First-principles data

Q: What does r2SCAN give for CeFeGe3 [I4mm] (+1% uniaxial strain along [001])?
A: The lowest optical phonon at the zone centre (negative if imaginary) is 98.19 cm⁻¹.

Q: What does BEEF-vdW give for YLiSTe [R-3m] (remark: without LO-TO splitting)?
A: The highest zone-center phonon is 321 cm⁻¹.

Task: estimate the HSE06 result for Li2TlAsO4 [I-42m, #121].
Answer: calculated smallest direct gap 4.127 eV and hole mass (harmonic mean over directions) 1.082 m_e

Task: estimate the WC result for Mg2PdGa3 [Pmm2] (remark: doubtful).
Answer: density of states within about 0.2 eV of the Fermi level 0.280 states/eV per atom

Task: estimate the SevenNet-0 (machine-learned potential) result for Ga2NP [R3m, #160] ((0001) in-plane biaxial strain of -3%).
Answer: lowest optical phonon at the zone centre (negative if imaginary) 55.40 cm⁻¹

Q: What does PET-OMat-S+D3(BJ) (machine-learned potential) give for β-GaSe [P63/mmc] (-0.75% uniaxial strain along [1-100]) (remark: without LO-TO splitting)?
A: The highest zone-center phonon is 301 cm⁻¹.
Measurements on unstrained GaSe (hexagonal layered (beta), P63/mmc) find a highest zone-centre phonon of 306.4 cm⁻¹ (single crystal, Raman scattering).

Task: estimate the LDA result for K2Na2MgZn3P4 [Fmm2, #42] (under uniaxial strain of +3% in the [100] direction).
Answer: energy relative to the unstrained cell 4.765 meV/atom and uniaxial stress, positive in tension 2.455 GPa

Q: What does MACE-MPA-0 (machine-learned potential) give for MoW3O12 [P4, #75]?
A: The volume is 14.4 Å³ per atom.

Q: What does r2SCAN give for Hf3TaC2N2 [P4/mmm, #123] (using the Hf3ZrC2N2 cell parameters)?
A: The mean distance to the nearest neighbour is 2.279 Å and the mean distance from the Ta site to its 6 nearest neighbours is 2.295 Å.

Task: estimate the PET-OMAD-S (machine-learned potential) result for KMgSb [P4/nmm, #129].
Answer: volume 31.1 Å³ per atom
In experiments on it, the volume is 31.65 Å³/atom (diffraction).

Task: estimate the r2SCAN result for Pt4Si3Ge [Pm, #6] (under uniaxial strain of -3% in the [001] direction) (remark: without LO-TO splitting).
Answer: highest zone-center phonon 409 cm⁻¹

Q: What does PBEsol give for Be3Zn3Se5Te [P3m1, #156]?
A: The elastic Debye temperature is 315.3 K.

Q: What does PBEsol+DMFT give for MnFeSe2 [P-4m2] (on the lattice of MnFeS2)?
A: The largest lasting moment of a d shell in the paramagnet is 4.077 μB and the largest instantaneous moment of a d shell is 4.205 μB.

Task: estimate the GAM result for HfSnS2Se2 [Cm, #8].
Answer: density of states within about 0.2 eV of the Fermi level 0.106 states/eV per atom

Task: estimate the PBEsol result for BeZnSeTe [R3m, #160].
Answer: formation energy -0.46 eV per atom

Task: estimate the LDA result for CsIn2 [Imma, #74].
Answer: lowest optical phonon at the zone centre (negative if imaginary) 41.71 cm⁻¹

Q: What does r2SCAN give for Mg2Sc3Ag [P4/mmm, #123]?
A: The volume is 22.0 Å³ per atom.

Task: estimate the HSE06 result for NbCo4Al [F-43m, #216] (under uniaxial strain of +1.5% in the [001] direction) (remark: without LO-TO splitting).
Answer: highest zone-center phonon 397 cm⁻¹

Task: estimate the r²SCANh result for Hg5S2Te3 [Imm2].
Answer: calculated band gap 0.00 eV

Task: estimate the HSE06 result for TaWN2 [P31m, #157] (remark: doubtful).
Answer: density of states within about 0.4 eV of the Fermi level 0.410 states/eV per atom

Q: What does LDA give for SrCuGe3 [I4mm, #107]?
A: The volume is 18.9 Å³ per atom.

Q: What does r2SCAN give for Mg2Hg3Se3Te2 [R3m, #160] ((0001) in-plane biaxial strain of -3%)?
A: The lattice constant a is 4.312 Å, the lattice constant c is 55.28 Å, the density is 6.393 g/cm³, the mean distance to the nearest neighbour is 2.649 Å, the shortest distance from Se to its first shell of neighbours is 2.562 Å and the longest distance from Se to its first shell of neighbours is 2.674 Å.

Task: estimate the PBEsol result for YSc5WO12 [P1] (+2% biaxial strain in the (001) plane).
Answer: volume 11.8 Å³ per atom

Q: What does PBEsol give for PdGa3 [Cmcm] (remark: doubtful: it relaxed to a cell whose proportions differ from the given one's by over 8%; without LO-TO splitting)?
A: The highest zone-center phonon is 275 cm⁻¹.

Task: estimate the r2SCAN result for Al6N5P [P31m, #157].
Answer: volume 11.7 Å³ per atom

Q: What does HSE06 give for TiPdIrAu [I-4m2, #119]?
A: The volume is 15.2 Å³ per atom.

Task: estimate the HSE06 result for MgCd2Hg2Se5 [I-4m2, #119] (under uniaxial strain of -1.2% in the [110] direction).
Answer: lattice constant a 4.317 Å, lattice constant c 30.67 Å, density 6.073 g/cm³, mean distance to the nearest neighbour 2.639 Å, shortest distance from Se to its first shell of neighbours 2.586 Å and longest distance from Se to its first shell of neighbours 2.669 Å

Task: estimate the PBEsol result for SrMgZn3 [I-4m2] (remark: without LO-TO splitting).
Answer: highest zone-center phonon 235 cm⁻¹

Q: What does SCAN give for Ga2AlPSb2 [P3m1, #156]?
A: The density of states within about 0.2 eV of the Fermi level is 0.037 states/eV per atom.

Task: estimate the PBEsol result for ZnTiIrGa [F-43m, #216].
Answer: formation energy -0.53 eV per atom

Task: estimate the r2SCAN result for ZrRu4Zn2Ge [P4/mmm, #123].
Answer: resistivity from phonons at 300 K (in the basal plane) 22.33 μΩ cm, resistivity from phonons at 300 K (along c) 29.22 μΩ cm, electron-phonon coupling constant λ 0.412 and electrons' mean free path at 300 K 3.967 nm

Task: estimate the r2SCAN result for NaIn2I3 [Immm] (-1.5% biaxial strain in the (010) plane).
Answer: static dielectric constant 19.3